Calculated properties

Ba<sub>2</sub>ZnAlF<sub>9</sub> [Pnma, #62]; r2SCAN shifted to the HSE06 gap; refractive index at long wavelengths: 1.50; electronic permittivity: 2.24; refractive index at 589 nm: 1.50; birefringence at long wavelengths: 0.002; birefringence at 589 nm: 0.002; Abbe number: 110
CsBrO<sub>4</sub> [I4<sub>1</sub>/amd, #141]; r2SCAN shifted to the HSE06 gap; refractive index at long wavelengths: 1.63; electronic permittivity: 2.65; refractive index at 589 nm: 1.64; birefringence at long wavelengths: 0.009; birefringence at 589 nm: 0.009; Abbe number: 53
oxammite ((NH<sub>4</sub>)<sub>2</sub>C<sub>2</sub>O<sub>4</sub>·H<sub>2</sub>O); r2SCAN+rVV10 shifted to the HSE06 gap; refractive index at long wavelengths: 1.55; electronic permittivity: 2.41; refractive index at 589 nm: 1.57; birefringence at long wavelengths: 0.180; birefringence at 589 nm: 0.193; Abbe number: 59 [experiment: refractive index = 1.438 (at 589 nm, least principal value)]
Cs2ReBr2Cl4 [I4/mmm]; r2SCAN+rVV10 shifted to the HSE06 gap; refractive index at long wavelengths: 1.88; electronic permittivity: 3.55; refractive index at 589 nm: 1.94; birefringence at long wavelengths: 0.069; birefringence at 589 nm: 0.091; Abbe number: 17
C<sub>13</sub>H<sub>19</sub>ClO<sub>3</sub> [P2<sub>1</sub>, #4]; r2SCAN+rVV10 shifted to the HSE06 gap; refractive index at long wavelengths: 1.62; electronic permittivity: 2.61; refractive index at 589 nm: 1.63; birefringence at long wavelengths: 0.071; birefringence at 589 nm: 0.076; Abbe number: 65
Eu<sub>2</sub>SI<sub>2</sub> [R-3m, #166]; r2SCAN+rVV10 shifted to the HSE06 gap; refractive index at long wavelengths: 2.45; electronic permittivity: 6.01; refractive index at 589 nm: 1.97; birefringence at long wavelengths: 0.353; birefringence at 589 nm: 0.463; onset of direct absorption at 1 per μm: 1.78 eV
TbTmMgS4 [Imma]; r2SCAN shifted to the HSE06 gap; refractive index at long wavelengths: 2.25; electronic permittivity: 5.06; refractive index at 589 nm: 2.36; birefringence at long wavelengths: 0.002; birefringence at 589 nm: 0.004; onset of direct absorption at 1 per μm: 3.48 eV
NaLiCl<sub>2</sub> [P4/mmm, #123]; r2SCAN shifted to the HSE06 gap; refractive index at long wavelengths: 1.63; electronic permittivity: 2.67; refractive index at 589 nm: 1.65; birefringence at long wavelengths: 0.000; birefringence at 589 nm: 0.000; Abbe number: 50
BaPt<sub>2</sub>P<sub>3</sub> [P2<sub>1</sub>/c, #14]; r2SCAN shifted to the HSE06 gap; refractive index at long wavelengths: 3.91; electronic permittivity: 15.3; refractive index at 589 nm: 3.50; birefringence at long wavelengths: 0.644; birefringence at 589 nm: 0.236; onset of direct absorption at 1 per μm: 0.88 eV
CuCrTiS4 [Cm]; r2SCAN shifted to the HSE06 gap; refractive index at long wavelengths: 4.19; electronic permittivity: 17.6; refractive index at 589 nm: 3.08; birefringence at long wavelengths: 0.588; birefringence at 589 nm: 0.284; onset of direct absorption at 1 per μm: 0.61 eV
K<sub>2</sub>SrCdP<sub>2</sub> [Pmc2<sub>1</sub>, #26]; r2SCAN+rVV10 shifted to the HSE06 gap; refractive index at long wavelengths: 2.73; electronic permittivity: 7.45; refractive index at 589 nm: 3.14; birefringence at long wavelengths: 0.072; birefringence at 589 nm: 0.078; onset of direct absorption at 1 per μm: 1.37 eV
SrBe<sub>2</sub>H<sub>6</sub> [C2/m, #12]; r2SCAN shifted to the HSE06 gap; refractive index at long wavelengths: 1.85; electronic permittivity: 3.44; refractive index at 589 nm: 1.90; birefringence at long wavelengths: 0.076; birefringence at 589 nm: 0.084; Abbe number: 28